Computed values

1. In7GaSe5S3 in Pm, no. 6, sheet, 1L: HSE06+D3(BJ) (remark: doubtful) ionization energy 6.50 eV
2. Ca3N2(10-11) slab in P-3m1, no. 164, thickness t = 14.8 Å: r2SCAN ionization energy 2.49 eV
3. MgS2C2O6F6 in R-3, no. 148, sheet, 2-layer-thick film: vdW-DF-cx ionization energy 8.14 eV
4. BaZn2Sb2(010) slab in Pnma, no. 62, thickness t = 6.7 Å: HSE06 ionization energy 4.20 eV
5. NaHgF3(11-20) slab in R3c, no. 161, thickness t = 5.9 Å: r2SCAN ionization energy 7.49 eV
6. pyrite PtN2(001) slab, thickness t = 4.8 Å: HLE17 (remark: doubtful: the cell's symmetry or starting geometry may have kept it from a lower structure) ionization energy 6.31 eV
7. Pb3Se2Te(110) slab in P2/m, no. 10, thickness t = 11.4 Å: SCAN ionization energy 4.82 eV
8. half-Heusler LiZnAs(110) slab, thickness t = 12.5 Å: HSE06 ionization energy 4.38 eV
9. MgHgS2(100) slab in Pna2_1, no. 33, thickness t = 3.5 Å: HSE06 ionization energy 6.42 eV
10. CsZnAs(11-20) slab in P-6m2, no. 187, thickness t = 4.2 Å: PBEsol ionization energy 3.03 eV
11. Mg2Pb3S4Se(11-20) slab in R-3m, no. 166, thickness t = 6.0 Å: HSE06 ionization energy 4.94 eV
12. SrN(001) slab in C2/m, no. 12, thickness t = 6.6 Å: HSE06 ionization energy 1.69 eV
13. Sc2O2ClBr, sheet: MS-PBEl (remark: doubtful) ionization energy 7.55 eV
14. NaCdAs(110) slab in F-43m, no. 216, thickness t = 9.2 Å: r2SCAN ionization energy 3.71 eV
15. Ag5F4Br(100) slab in I4/m, no. 87, thickness t = 11.7 Å: PBEsol ionization energy 5.59 eV
16. BaAl2Te4 in P4/nbm, (100) surface, 12.7 Å film: PBEsol ionization energy 5.43 eV
17. RbScS2(11-20) slab in R-3m, no. 166, thickness t = 11.4 Å: r2SCAN ionization energy 4.52 eV
18. Li3LaAs2(10-10) slab in P-3m1, no. 164, thickness t = 7.5 Å: HSE06 ionization energy 4.02 eV
19. Al5P2Sb3(100) slab in I-4m2, no. 119, thickness t = 4.2 Å: r2SCAN ionization energy 5.19 eV
20. BeZn3S2Se2(11-20) slab in R3m, no. 160, thickness t = 5.7 Å: HSE06 ionization energy 6.60 eV
21. Ag2GeTe3(110) slab in Cmc2_1, no. 36, thickness t = 19.8 Å: PBEsol+D3(BJ) ionization energy 4.86 eV
22. KInS in Cmcm, (001) surface, 6.0 Å film: r2SCAN ionization energy 4.01 eV
23. KIrF6(11-20) slab in R-3m, no. 166, thickness t = 3.8 Å: r2SCAN+SOC ionization energy 7.16 eV
24. SC16 GaAs(001) slab, thickness t = 10.4 Å: HSE06 ionization energy 5.14 eV; vs experimental value: GaAs (F-43m): ionisation energy 5.58 eV ((001) face, c(4x4) reconstruction, work function plus Fermi level position 0.73 eV)
25. B2NAs in C2, no. 5, sheet, 1L: LDA ionization energy 5.38 eV
26. KBiS2 in P-3m1, (10-10) surface, 7.0 Å film: PBEsol ionization energy 5.24 eV
27. GaAl4PAs4(100) slab in Imm2, no. 44, thickness t = 8.0 Å: vdW-DF-cx ionization energy 5.47 eV
28. Cs2ZrCl6(110) slab in Fm-3m, no. 225, thickness t = 14.6 Å: r2SCAN ionization energy 7.53 eV
29. PdF4, sheet: HISS ionization energy 11.70 eV
30. CsHO(100) slab in Pnma, no. 62, thickness t = 4.4 Å: r2SCAN ionization energy 3.77 eV
31. KYO2(11-20) slab in P6_3/mmc, no. 194, thickness t = 6.9 Å: PBEsol ionization energy 3.23 eV
32. orthorhombic Sb2Se3, sheet, 1L: HSE06@PBE ionization energy 5.48 eV; vs experimental value: Sb2Se3 (orthorhombic, Pbnm setting, Pnma): ionisation energy 5.13 eV ((100) face, XPS valence band edge and secondary electron cut-off)